formula, space group, functional, result, experiment
hedenbergite (CaFeSi2O6), -, BEEF-vdW, magnetic moment 0.4 μB per atom, -
bismuthinite (Bi2S3), Pnma, r²SCAN0, shear modulus (isotropic average) 15.1 GPa; isotropic Young's modulus 38.3 GPa; orientation-averaged Poisson's ratio 0.269; c11 28.8 GPa; c12 15.3 GPa; c13 12.8 GPa, Young's modulus 41.5 GPa
In, I4/mmm, "r²SCAN, Reuss's bound at 300 K", bulk modulus K 36 GPa, "bulk modulus 42.58 GPa (body-centered tetragonal, adiabatic)"
BaCuTeF, "P4/nmm, tetragonal", vdW-DF2, unit-cell edge length a 4.585 Å; c-axis length 9.676 Å, "a = 4.43, c = 9.371 Å (cell quoted from ICSD entry 245624)"